Computed values

rev-vdW-DF2 run on orthorhombic germanium monosulfide, 2D form, 3-layer finished: conduction band minimum below the vacuum level = 3.75 eV; vs experiment: GeS (Pnma): electron affinity = 4.11 eV (photoemission ionisation energy minus band gap)
GGA-PBE run on HfTiO4 in Pmn21, (100) surface, 5.8 Å film finished: conduction band minimum below the vacuum level = 3.53 eV
GGA-PBE run on chalcopyrite copper aluminum ditelluride, (110) face, 4.2 Å thick film finished: conduction band minimum below the vacuum level = 3.43 eV
GGA-PBE run on ZrSSe in Imma, (110) surface, 5.3 Å film finished: conduction band minimum below the vacuum level = 4.66 eV
HSE06@PBE run on Mo3SSe5 in Cm, no. 8, 2D form, 3-layer (remark: doubtful) finished: conduction band minimum below the vacuum level = 3.39 eV
DFT-LDA run on HfSSe in P3m1, no. 156, 2D form, 2-layer (remark: doubtful) finished: conduction band minimum below the vacuum level = 5.30 eV
GGA-PBEsol run on YAlN2 in P3m1, (11-20) surface, 5.2 Å film finished: conduction band minimum below the vacuum level = 2.41 eV
GGA-PBE run on chalcopyrite copper indium sulfide, (110) face, 3.9 Å thick film finished: conduction band minimum below the vacuum level = 4.05 eV; vs experiment: CuInS2 (chalcopyrite, I-42d): electron affinity = 4.04 eV
RPBE+D3(BJ) run on InBiSe3 in R3m, no. 160, 2D form, 3-layer (remark: doubtful) finished: conduction band minimum below the vacuum level = 4.37 eV
r²SCAN run on chlorargyrite (silver chloride), (001) face, 8.4 Å thick film finished: conduction band minimum below the vacuum level = 4.12 eV; vs experiment: AgCl (Fm-3m): electron affinity = 3 eV
vdW-DF2 run on 2H-tungsten ditelluride, 2D form, 4-layer finished: conduction band minimum below the vacuum level = 3.92 eV
GGA-PBE run on calcium metavanadate in C2/m, no. 12, (010) face, 7.3 Å thick film finished: conduction band minimum below the vacuum level = 4.32 eV
PBE+D3(BJ) run on arsenic triiodide in P-31m, no. 162, 2D form, 1L finished: conduction band minimum below the vacuum level = 3.91 eV
PBE+D4 run on KO3Br in R3m, no. 160, (11-20) face, 8.9 Å thick film finished: conduction band minimum below the vacuum level = 2.69 eV
rev-vdW-DF2 run on chromium sulfide bromide in Pmmn, no. 59, 2D form, 2-layer finished: conduction band minimum below the vacuum level = 5.54 eV
r2SCAN+D3(BJ) run on Bi2SeTe2 in R3m, no. 160, 2D form, 2-layer (remark: doubtful) finished: conduction band minimum below the vacuum level = 5.05 eV